Computed values

PBEsol run on Au1 Mn3 Pd2 (space group Cmmm) finished: cell volume per atom = 15 Å³ per atom
r²SCAN+SOC run on rock-salt NbC (space group Fm-3m) finished: cell volume per atom = 11 Å³ per atom; vs experiment: volume = 11.16 Å³/atom (diffraction)
MEAM (force field) run on Co1 Fe1 (space group Imma) finished: cell volume per atom = 12 Å³ per atom; vs experiment: Co1 Fe1 (Pm-3m): volume = 11.66 Å³/atom (diffraction)
PBEsol run on FeCo3 (space group Pmmm) finished: cell volume per atom = 11 Å³ per atom
PBEsol run on Mg4 O5 Zn1 (space group Immm) finished: cell volume per atom = 9 Å³ per atom
MACE-MPA-0 (machine-learned potential) run on B1 Hf4 N1 O2 (space group P2/m) finished: cell volume per atom = 12 Å³ per atom
PET-OMAD-S (machine-learned potential) run on Ge2 Si2 Ta1 Ti1 (space group C2) finished: cell volume per atom = 15 Å³ per atom
PBE run on Co1 P1 W1 (space group Pnma) finished: cell volume per atom = 12 Å³ per atom
PBE run on TaMo3 (space group Fm-3m) finished: cell volume per atom = 16 Å³ per atom
LDA run on CuAu-ordered InGaSb₂ finished: cell volume per atom = 31 Å³ per atom
PET-MAD-S 1.6 (machine-learned potential) run on Au1 Nb3 (space group Pm3̄n) finished: cell volume per atom = 18 Å³ per atom; vs experiment: volume = 17.73 Å³/atom (diffraction)
PBEsol run on C4 Co1 Sc3 (space group Immm) finished: cell volume per atom = 11 Å³ per atom; vs experiment: volume = 11.11 Å³/atom (293 K, diffraction)
PBE run on rock-salt ScN (space group Fm-3m) finished: cell volume per atom = 11 Å³ per atom; vs experiment: volume = 11.39 Å³/atom (diffraction)
MACE-MPA-0 (machine-learned potential) run on ferroelectric lithium tantalate (space group R3c) finished: cell volume per atom = 11 Å³ per atom; vs experiment: volume = 10.56 Å³/atom (diffraction)
PBE+D3(BJ) run on Bi4 S5 Se1 (space group Pm) finished: cell volume per atom = 26 Å³ per atom
PBEsol run on As1 Ga4 P2 Sb1 (space group R3m) finished: cell volume per atom = 23 Å³ per atom
GFN1-xTB (tight binding) run on Co1 Ir1 Ni2 Si4 (space group Pm) (remark: doubtful: it relaxed to a cell whose proportions differ from the given one's by over 8%) finished: cell volume per atom = 14 Å³ per atom
PBE run on GaBSb2 (space group R3m) finished: cell volume per atom = 24 Å³ per atom
MACE-MPA-0 (machine-learned potential) run on Co2 Ge1 Pd1 Pt1 Si3 (space group Pm) finished: cell volume per atom = 14 Å³ per atom
PBE+U run on Cr1 Mo2 O12 W1 (space group P1) finished: cell volume per atom = 14 Å³ per atom
PBE run on Cd1 Te2 Zn1 (space group P4̄m2) finished: cell volume per atom = 33 Å³ per atom
MACE-MPA-0 (machine-learned potential) run on quartz (silica) (space group P3₁21) finished: cell volume per atom = 13 Å³ per atom; vs experiment: volume = 12.56 Å³/atom (diffraction)
PBE run on zinc-blende SiGe finished: cell volume per atom = 22 Å³ per atom
MACE-MPA-0 (machine-learned potential) run on Hf1 O9 Sr3 Ta2 (space group Cmmm) finished: cell volume per atom = 14 Å³ per atom
PET-OMat-S (machine-learned potential) run on As1 Br3 Ca2 Sr1 (space group P4/mmm) finished: cell volume per atom = 32 Å³ per atom
PBE run on B1 Ca2 N3 Zn1 (space group I4/mmm) finished: cell volume per atom = 14 Å³ per atom
PET-MAD-S 1.6+D3(BJ) (machine-learned potential) run on Br2 Cd3 Cl4 (space group P1̄) finished: cell volume per atom = 26 Å³ per atom
SevenNet-0 (machine-learned potential) run on Cd1 Mg1 O5 Zn3 (space group Cm) finished: cell volume per atom = 13 Å³ per atom
PBE run on Co2 Si3 Ti3 (space group Cmcm) finished: cell volume per atom = 14 Å³ per atom
MACE-MPA-0 (machine-learned potential) run on Bi1 Sb1 Te3 (space group Immm) (remark: doubtful: it relaxed to a cell whose proportions differ from the given one's by over 8%) finished: cell volume per atom = 34 Å³ per atom
PBE run on Al1 In1 N4 Sc2 (space group P3m1) finished: cell volume per atom = 14 Å³ per atom
PET-OMat-S (machine-learned potential) run on Cd1 In1 Li1 Ni1 (space group F4̄3m) finished: cell volume per atom = 16 Å³ per atom